r2SCAN meta-GGA run on NaPdH (P4/mmm), (111) surface finished: surface energy = 0.44 J/m²
r2SCAN+rVV10 run on nickel hafnium telluride (NiHf2Te2) (R3m) finished: density = 9.03 g/cm³, cohesive energy = 5.09 eV/atom, states at Fermi level = 0.313 per eV per atom
r2SCAN+rVV10 run on Li-Ra-Pt-Al compound LiRaPt2Al2 (P63/mmc), (0001) slab, another cut of the same face finished: surface energy = 1.03 J/m²
r2SCAN+rVV10 run on LaInS2 (R-3m) finished: density = 4.62 g/cm³, energy above competing phases = 144 meV/atom, cohesive energy = 4.86 eV/atom
rev-vdW-DF2 run on PbI2 (Pmmn) finished: density = 5.87 g/cm³, energy above competing phases = 45 meV/atom [observed: PbI2 (hexagonal, layered, P-3m1): density = 6.2 g/cm³]
DFT (PBE) run on ScS2 (P-3m1) finished: formation energy = -1.25 eV per atom
r2SCAN meta-GGA run on barium nickel phosphide (BaNiP) (Cmce) finished: density = 5.59 g/cm³, cohesive energy = 4.37 eV/atom, states at Fermi level = 0.033 per eV per atom
r2SCAN meta-GGA run on magnesium titanium iridium antimonide (MgTiIr2Sb2) (I-42d) finished: net magnetic moment = 0.00 μB per atom
r2SCAN meta-GGA run on rubidium potassium fluoride (Rb4KF5) (I4/m) finished: volume = 21.7 Å³ per atom
r2SCAN meta-GGA run on cupric selenide (R-3m) finished: volume = 20.5 Å³ per atom [observed: CuSe (P63/mmc): volume = 19.31 Å³/atom (diffraction)]
r2SCAN meta-GGA run on lanthanum thorium nitride (LaTh3N5) (R3m) finished: density = 9.40 g/cm³, cohesive energy = 6.77 eV/atom
r2SCAN+rVV10 run on rubidium platinum iodide (Rb2PtI4) (P4/mmm) finished: net magnetic moment = 0.00 μB per atom
r2SCAN meta-GGA run on palladium platinum silicide (PdPtSi3) (P63mc), (10-11) slab finished: surface energy = 1.20 J/m²
r2SCAN+rVV10 run on Cl3 K6 P1 (R3) finished: net magnetic moment = 0.00 μB per atom
HSE06, with the vacuum from r2SCAN+rVV10 run on Ag1 P1 S4 Tl2 (C222), (0 1 0) slab finished: ionisation energy by HSE06 = 4.59 eV, electron affinity by HSE06 at the most stable face = 2.52 eV
r2SCAN meta-GGA run on Ir-Cu-Al compound Ir2CuAl (Fm-3m), (2 1 0) slab finished: surface energy = 2.52 J/m²
r2SCAN+rVV10 run on InZrTe2 (R3m) finished: volume = 29.1 Å³ per atom
r2SCAN meta-GGA run on Co-Pt-Cu-Al compound CoPt4CuAl2 (I4/mmm) finished: formation energy = -0.69 eV per atom
VASP (PBEsol) run on GaAs:Zn (N_Zn = 10^18.4 cm⁻³, T_growth = 400 °C, anion share = 0.6) (remark: an upper limit) finished: log10 of the compensating charge per cm³ = 12
r2SCAN meta-GGA run on SmVO4 (I41/a) finished: bulk modulus = 152 GPa [observed: bulk modulus = 133 GPa (powder, high-pressure XRD in methanol-ethanol-water)]
r2SCAN meta-GGA run on cesium niobium sulfide (CsNb2S4) (Pmm2) finished: density = 4.26 g/cm³, energy above competing phases = -34 meV/atom, cohesive energy = 5.08 eV/atom, states at Fermi level = 0.37 per eV per atom
r2SCAN meta-GGA run on Au-Ga compound Au5Ga (P63/mcm) finished: net magnetic moment = 0.00 μB per atom
VASP (PBEsol) run on 10^18.3 cm⁻³ Tl-doped SnO from growth at 610 °C and anion share 1 finished: log10 of the holes per cm³ = 19.36, log10 of the compensating charge per cm³ = 12.99, log10 of the solubility per cm³ = 19.82, supersaturation = -0.362 eV
r2SCAN+rVV10 run on potassium platinum hydride (KPtH) (I4/mmm) finished: density = 6.78 g/cm³, cohesive energy = 3.24 eV/atom, states at Fermi level = 0.105 per eV per atom
r2SCAN meta-GGA run on titanium germanide (Ti6Ge5) (Ibam) finished: volume = 15.9 Å³ per atom [observed: volume = 16.00 Å³/atom (diffraction)]
r2SCAN meta-GGA run on CsCl-type ruthenium monosilicide (Pm-3m) finished: net magnetic moment = 0.00 μB per atom
r2SCAN+rVV10 run on Ca3 Cr1 H1 N3 (P63/m) finished: formation energy = -1.11 eV per atom
r2SCAN+rVV10 run on potassium chlorosulfonate (P21/m) finished: formation energy = -1.64 eV per atom
Our DFT code (PBEsol) run on MoS2: monolayer MoS2 with 3 Mo removed, structure 11006e finished: energy from the start = 5.26 eV
HSE06 hybrid DFT run on Ge(111)–CN (ε = +1.2%) finished: ionisation potential = 8.98 eV, electron affinity = 8.58 eV
r2SCAN+rVV10 run on gallium oxide chloride (Pca21) finished: computed band gap = 3.39 eV
VASP (HSE06, coarse mesh) run on GaInSb2 system at a strain level of −2 percent finished: log10 of the direct electron Auger coefficient Cn = -27.13 cm⁶/s, log10 of the direct hole Auger coefficient Cp = -26.14 cm⁶/s, height of the lowest X or L valley = 0.231 eV